DFT results

r²SCAN+D4 run on NbBr4 (niobium tetrabromide) (No. 12) finished: calculated min. direct gap = 1.11 eV
r²SCAN+rVV10 run on RbNaPb2Se3 (C2) finished: mass density = 5.30 g cm⁻³, ΔE vs. competing phases = 79 meV/atom, cohesive energy of the solid = 3.19 eV per atom
DFT (r2SCAN) run on Ti4ScC4N (No. 139) finished: average volume per atom = 10 A^3/atom
r²SCAN+U run on VMnCsO4 (No. 166) finished: average volume per atom = 20 A^3/atom
DFT (r2SCAN) run on Na6Si2O8 (No. 1) finished: magnetic moment per atom = 0.0 μB per atom
PBEsol+DMFT at 600 K, paramagnetic run on Li2CoW2O8 (P-1) finished: largest equal-time local moment along one axis in DMFT = 2.88 Bohr magnetons, maximum single-axis long-lived local moment of the paramagnetic phase from DMFT = 2.8 Bohr magnetons, E_g (DMFT, paramagnetic) = 2.5 eV; vs measured: optical gap = 2.96 eV (powder)
DFT (PBE) run on Ga5Os3Y4 (No. 38) finished: mass density = 9.49 g cm⁻³, ΔE vs. competing phases = 25 meV/atom, cohesive energy of the solid = 5.09 eV per atom, density of states at the Fermi level = 0.71 per eV per atom
hybrid DFT (HSE06) run on NOI (Pnma) finished: calculated min. direct gap = 1.99 eV
DD-r²SCANH with spin-orbit coupling run on LuLiTe2 (No. 164) finished: calculated bandgap energy = 1.6 eV
DFT (r2SCAN) run on VBeCaN3 (No. 14) finished: mass density = 3.51 g cm⁻³, ΔE vs. competing phases = 16 meV/atom, cohesive energy of the solid = 5.41 eV per atom
hybrid DFT (HSE06) run on NaBSe2 (No. 12) finished: calculated min. direct gap = 3.22 eV
DFT (PBE) run on GdCu4In (F-43m) finished: largest atomic magnetic moment = 6.95 Bohr magnetons, μ_0M = 0.00 T, absolute spin polarisation at the Fermi level = 0.0 %, energy by which FM order is favored over the best competing order = -2 meV per magnetic atom; vs measured: ordered moment = 6.9 μB (for Gd, 2 K, hot-neutron powder diffraction)